Simulation summary

GaZr2 (I4/mcm, no. 140) | optB86b-vdW | heat of formation: -0.49 eV/atom; vs lab value: formation enthalpy = -160 kJ/mol (give or take 0.022, by direct synthesis calorimetry)
antiperovskite CMgNi3 | rVV10 | compressional wave velocity v_p: 6.16 km s⁻¹ | speed of sound (shear): 2.83 km s⁻¹ | T_Debye: 411 K; vs lab value: Debye temperature = 287 K (cubic antiperovskite, ceramic, calorimetric, specific heat at 8 T)
rock-salt sodium iodide | HSE06+D3 | static dielectric constant: 6.2; vs lab value: static permittivity = 7.28 (298 K)
alpha-tungsten carbide | LAK | heat of formation: -0.07 eV/atom; vs lab value: formation enthalpy = -41 kJ/mol (simple hexagonal metal sublattice, 298 K)
brucite Mg(OH)2 (P-3m1) | rev-vdW-DF2 (remark: without LO-TO splitting) | highest phonon wavenumber at q = 0 (without LO–TO splitting): 3665 1/cm; vs lab value: highest zone-centre phonon = 3697 cm⁻¹ (brucite, powder, FTIR)
ZrW2O8 (zirconium tungstate) (P213, no. 198) | PBE+D3 (remark: D3 may have made this false) | cell volume per atom: 17.9 A^3/atom; vs lab value: volume = 17.44 Å³/atom (diffraction)
β-AuTi3 | B3LYP | total magnetic moment per atom: 0.01 μB per atom
L21 AlMn2V | vdW-DF-cx | cell volume per atom: 11.9 A^3/atom
KTP-type thallium titanyl phosphate | DFT-LDA | cell volume per atom: 13.4 A^3/atom; vs lab value: volume = 13.72 Å³/atom (293 K, diffraction)
β-sodium disulfide (P63/mmc, no. 194) | LAK | a-axis length: 4.426 angstrom | lattice parameter c: 10.191 angstrom; vs lab value: a = 4.494, c = 10.228 Å (X-ray rotation and powder photographs)
Ba2BiInS5 (Cmc21, no. 36) | RPBE | heat of formation: -1.22 eV/atom
wittichenite BiCu3S3 | r2SCAN meta-GGA | heat of formation: -0.29 eV/atom; vs lab value: formation enthalpy = -210 kJ/mol (at 298 K, by electromotive force measurements)
GaMo4S8 (F-43m, no. 216) | SCAN | cell volume per atom: 18.0 A^3/atom; vs lab value: volume = 17.77 Å³/atom (diffraction)
EuPO4 (P21/c) | DFT (PBEsol) | K_0: 109 GPa; vs lab value: bulk modulus = 127 GPa (polycrystal)
PtSe2 (platinum diselenide) (P-3m1, no. 164) | rev-vdW-DF2 | cell volume per atom: 20.6 A^3/atom; vs lab value: volume = 20.18 Å³/atom (diffraction)
CdP4 (cadmium tetraphosphide) (P21/c, no. 14) | r2SCAN+rVV10 | heat of formation: -0.14 eV/atom
perovskite potassium magnesium fluoride | rev-vdW-DF2 (remark: the highest polar mode's) | transverse optical phonon frequency at the Γ point: 458 1/cm
ilmenite magnesium titanate | r2SCAN meta-GGA | static dielectric constant: 18.0; vs lab value: static permittivity = 17
Cu2O2Sr (I41/amd, no. 141) | LAK | heat of formation: -1.59 eV/atom
hexagonal gallium nitride | OFR2 | a-axis length: 3.190 angstrom | lattice parameter c: 5.201 angstrom; vs lab value: a = 3.189, c = 5.186 Å (wurtzite, 298 K)
3C-SiC (F-43m) | PBE+D3 | static dielectric constant: 10.3; vs lab value: static permittivity = 9.7 (3C, 298 K)
AsK3Se11Ta2 (Cc, no. 9) | r2SCAN+rVV10 | a-axis length: 14.902 angstrom | unit-cell edge length b: 12.882 angstrom | lattice parameter c: 9.946 angstrom | crystallographic angle β: 100.61 °
potassium blue bronze (K3Mo10O30) | LAK | cell volume per atom: 14.2 A^3/atom; vs lab value: volume = 14.08 Å³/atom (diffraction)
CuCrO2 (cuprous chromite) (R-3m, no. 166) | HSE06 hybrid DFT | a-axis length: 2.980 angstrom | lattice parameter c: 17.057 angstrom; vs lab value: a = 2.968, c = 17.002 Å (mcconnellite, powder, electric kiln fired, XRD)